According to DFT-PBEsol, a neutral Fe-on-Co antisite defect in FeCoPd in Imm2 (27-atom simulation cell) has a mean outward shift of the defect site's first shell of neighbours of 0.010 Å and a largest shift of a host atom of 0.043 Å. According to DFT-PBE, a (010) surface slab of WRe (around 9 Å thick, {110} surface in the parent cubic setting, substitutional Mn on the outermost Re sites) has a magnetic moment of 0.7 μB per atom. At the BLYP+D3 level, InAlO3 in R3c shows a calculated band gap of 2.6 eV. At the DFT-PBEsol level, a (010)-oriented surface of baddeleyite-type hafnium oxide (d_slab = 10.3 Å) (remark: doubtful: the cell's symmetry or starting geometry may have kept it from a lower structure) shows an ionization energy of 3.6 eV. At the DFT-r2SCAN level, a (001)-oriented surface of Ta3Ge5Si in C2 (d_slab = 13.5 Å) shows a work function of 4.5 eV. According to DFT-PBEsol, the (001) surface of CoAl in C2/m (3.9 Å film) has a surface energy of 2.2 J/m². According to DFT-PBEsol, a (010)-oriented surface of tellurium dioxide (TeO2) in P212121 (d_slab = 4.9 Å) has a surface energy of 0.4 J/m². At the DFT-PBE level, a (100) surface slab of ScIn3Te4 (around 8 Å in thickness) shows an ionization energy of 4.9 eV. According to PET-OMAD-S (machine-learned potential), a substitutional In impurity at the Si site (next to 4 Si) in SnSi3 in P-6m2 (substitution level 1/24) has a substitution energy of 0.6 eV. At the PBEsol+D3 level, a (111)-oriented surface of cesium tin(IV) iodide (Cs2SnI6) in Fm-3m (d_slab = 6.7 Å) shows an ionization energy of 5.6 eV. When Cs2SnI6 (Fm-3m) is measured, the ionisation energy is 5.94 eV (powder, 300 K, UPS). According to DFT (LDA), Cd4Zn4SeTe7 in Pm has a calculated widest gap near the Fermi level of 0.382 eV and a calculated gap between filled and empty levels of 0.382 eV. At the BLYP+D3(BJ) level, tin disulfide (SnS2) in Fd-3m shows a calculated band gap of 1.1 eV. Experimentally, SnS2 (P-3m1) has a band gap of 2.28 eV (single crystal, 300 K, indirect, XPS and IPES). At the DFT-PBE level, Sn substituting for Sc (next to 4 S and 2 Se) in a sheet of Sc4S3Se3 (1 in 8) (remark: doubtful) shows a work function of 5.5 eV. According to DFT (LDA), Ti2Se3Te in P3m1 has a density of states within about 0.4 eV of the Fermi level of 0.622 states/eV per atom. According to HSE06@PBE, a (10-10)-oriented surface of wurtzite aluminum nitride (d_slab = 13.6 Å) has an electron affinity of 2.5 eV. In the lab, AlN (wurtzite, P63mc) shows an electron affinity of 1.9 eV (298 K). According to DFT-PBEsol, the (110) surface of VMn in Pm-3m (15.9 Å film) (remark: doubtful: it includes the strain energy of another functional's geometry) has a surface energy of 3.5 J/m².